HSE06+D3 gives BaSm2CuO5 [Pnma] a unit cell dimension a of 12.243 angstrom, a unit-cell edge length b of 5.697 angstrom and a lattice parameter c of 7.195 angstrom. In the lab, it shows a = 12.405, b = 5.744, c = 7.283 Å (diffraction, on the paper's own axes).

DFT-PBE predicts that chalcopyrite silver aluminum selenide has a unit cell dimension a of 6.027 angstrom and a lattice parameter c of 11.124 angstrom. Experiment gives AgAlSe2 (I-42d) a = 5.96, c = 10.76 Å (chalcopyrite, 298 K).

HSEsol gives KGaSnSe4 [I222] a unit cell dimension a of 6.404 angstrom, a unit-cell edge length b of 8.216 angstrom and a lattice parameter c of 8.199 angstrom.

r2SCANh gives BaSn2S5 [Pccn] a unit cell dimension a of 6.688 angstrom, a unit-cell edge length b of 10.719 angstrom and a lattice parameter c of 11.576 angstrom. Experimentally, BaSn2S5 (Pccn) has a = 6.674, b = 10.607, c = 11.394 Å (293 K, diffraction, on the paper's own axes).

BLYP predicts that orthorhombic lithium borohydride (remark: it relaxed far from the starting structure) has a unit cell dimension a of 8.675 angstrom, a unit-cell edge length b of 4.446 angstrom and a lattice parameter c of 5.896 angstrom.

optB86b-vdW gives orthorhombic tungsten ditelluride a unit cell dimension a of 3.497 angstrom, a unit-cell edge length b of 6.284 angstrom and a lattice parameter c of 14.216 angstrom. In the lab, it shows a = 3.496, b = 6.282, c = 14.073 Å (orthorhombic Td, earlier experimental lattice parameter, on the paper's own axes).

optB86b-vdW predicts that CdCl2-type manganese(II) chloride has a unit cell dimension a of 3.647 angstrom and a lattice parameter c of 17.493 angstrom. In experiments on it, a = 3.686 Å (CdCl2 type).

DFT-PBE predicts that marcasite-type osmium diantimonide has a unit cell dimension a of 6.017 angstrom, a unit-cell edge length b of 6.763 angstrom and a lattice parameter c of 3.256 angstrom. Experimentally, it has a = 5.912, c = 3.196 Å (on the paper's own axes).

DFT-r2SCAN gives dithallium tritelluride [Cc] a unit cell dimension a of 12.109 angstrom, a unit-cell edge length b of 6.842 angstrom, a lattice parameter c of 10.402 angstrom and a unit cell parameter beta of 122.09 degrees.

HSEsol gives green phase Gd211 a unit cell dimension a of 12.174 angstrom, a unit-cell edge length b of 5.660 angstrom and a lattice parameter c of 7.160 angstrom. In the lab, it shows a = 12.321, b = 5.724, c = 7.226 Å (diffraction, on the paper's own axes).

PBE+D3 gives NaInO2 [R-3m] a unit cell dimension a of 3.256 angstrom and a lattice parameter c of 16.343 angstrom. Measurements on it find a = 3.235 Å (rhombohedral delafossite, hexagonal setting).

revTPSS gives Ag2MoI4O14 [C2/c] a unit cell dimension a of 12.512 angstrom, a unit-cell edge length b of 5.666 angstrom, a lattice parameter c of 17.452 angstrom and a unit cell parameter beta of 99.98 degrees.